[r2SCAN meta-GGA] Al1 Ge3 Sr4 (Pmm2, No. 25): electron-phonon resistivity at 300 K = 50.9 micro-ohm cm
[r2SCAN meta-GGA] Au1 Bi1 Cl6 Na2 (R3, No. 146): E_form = -1.31 eV per atom
[rev-vdW-DF2] KBiTe2 (I41/amd): volume per atom = 35.9 Å3/atom
[r2SCAN meta-GGA] Li1 P1 S2 (Cc, No. 9): crystallographic density Dx = 2.21 g/cm³, energy of cohesion = 3.44 eV per atom
[r2SCAN+rVV10] TlGaTe2 (I4/mcm): minimum optical phonon frequency at q = 0 = 22 cm⁻¹, highest phonon frequency at Γ with the non-analytical term correction = 227 cm⁻¹
[r2SCAN meta-GGA] Y3NiIn3Ga2 (P-62m): E_form = -0.70 eV per atom
[r2SCAN, of the electrons alone, at long wavelengths] F1 N1 Th1 (R3̄m, No. 166): n_max − n_min = 0.267, n = 2.223
[r2SCAN meta-GGA] As1 Ba2 F2 Mn2 Sb1 (Pmma, No. 51): magnetization M = 0.00 Bohr magnetons per atom
[a calculation of effective masses (r2SCAN on HSE06's structure, without spin-orbit coupling)] Al1 H6 K2 Na1 (Fm3̄m, No. 225): hole effective mass in the lightest direction = 1.08 mₑ, largest principal effective mass of holes = 1.08 mₑ, vertical energy spacing from the valence band edge to the next band below = 1.71 eV, minimum CB to CB+1 separation ΔE_min around the CBM = 3.01 eV, closest approach in energy of the top valence band to the next lower band around the VBM = 1.26 eV, average effective mass of the heavier carrier (r2SCAN) = 1.08 mₑ
[r2SCAN meta-GGA] Ag1 Al1 O4 Zn2 (I4̄2m, No. 121): volume per atom = 12.1 Å3/atom
[r2SCAN meta-GGA] Sr2ScTaO6 (P21/c): ε_inf = 4.29, minimum optical phonon frequency at q = 0 = 78 cm⁻¹, highest phonon frequency at Γ with the non-analytical term correction = 832 cm⁻¹, mean infrared-active phonon frequency = 175 cm⁻¹
[HSE06 hybrid DFT] As2 Ba1 Ce1 (P6₃/mmc, No. 194): calculated band gap = 1.12 eV
[r2SCAN+rVV10] Cl4 I2 K2 Te1 (C2/m, No. 12): calculated band gap = 2.31 eV
[r2SCAN meta-GGA] Ni2 Sc2 Sn1 (P4/mbm, No. 127): a* minus b* in the CIE L*a*b* colour space = 3
[r2SCAN+rVV10] Rb2 Se3 (Cmc2₁, No. 36): volume per atom = 33.0 Å3/atom; vs lab value: volume 34.02 Å³/atom (diffraction)
[anisotropic Eliashberg theory in PBEsol] Sc1 Sn1 Zr2 (P4/mmm, No. 123): superconducting transition temperature from anisotropic Eliashberg theory = 6.9 K
[r2SCAN meta-GGA] ThCr2Si2-type BaRu₂As₂: electron-phonon resistivity at 300 K = 28.6 micro-ohm cm; vs lab value: resistivity 170 μΩ cm (polycrystal, 310 K, DC four-probe)
[DFT-LDA] rhombohedral PbZrO3 (R3m): magnetization M = 0.00 Bohr magnetons per atom
[r2SCAN meta-GGA] Mo1 Sc2 (I4/mmm, No. 139): crystallographic density Dx = 4.92 g/cm³, energy of cohesion = 4.35 eV per atom, density of states at the Fermi energy = 1.364 per eV per atom
[r2SCAN+D4] Br1 Lu1 O1 (Pmmn, No. 59): crystallographic density Dx = 6.58 g/cm³
[r2SCAN meta-GGA] Bi1 Th2 (I4/mcm, No. 140): crystallographic density Dx = 11.49 g/cm³, energy relative to the most stable decomposition products = 64 meV per atom, energy of cohesion = 5.18 eV per atom, density of states at the Fermi energy = 0.70 per eV per atom
[r2SCAN+rVV10] In1 Te1 (P6₃/mmc, No. 194): crystallographic density Dx = 5.65 g/cm³, energy relative to the most stable decomposition products = -41 meV per atom, energy of cohesion = 3.01 eV per atom; vs lab value: In1 Te1 (tetragonal, I4/mcm): density 6.29 g/cm³
[r2SCAN meta-GGA] Cu4 La3 O2 P4 (I4/mmm, No. 139): compression modulus = 96 GPa
[DFT-LDA] B1 Pt4 (Pmma, No. 51): TD-DFT reflectivity R at λ = 58.4 nm = 22.6 %, TD-DFT reflectivity R at λ = 30.4 nm = 2.89 %, 1/α at 58.4 nm (TDDFT) = 4.7 nm, 1/α at 30.4 nm (TDDFT) = 10.3 nm